DFT results

AlN in F4̄3m, #216, -1% biaxial strain in the (111) plane | PBE+D3(BJ)-ATM | lowest zone-center optical phonon frequency (negative if imaginary) 663.2 1/cm
HfTiSe4, sheet, +1% uniaxial strain along a shortest lattice vector | r²SCAN | valence band maximum below the vacuum level 5.6 eV
c-BN | PBE+D4 (remark: without LO-TO splitting) | top zone-centre optical mode 1046 1/cm; vs experiment: highest zone-centre phonon = 1055 cm⁻¹ (zinc blende, UV Raman)
GeSSe, sheet | PET-OMat-S+D3(BJ) (machine-learned potential) | in-plane ⟨Y2D⟩ 61.76 N/m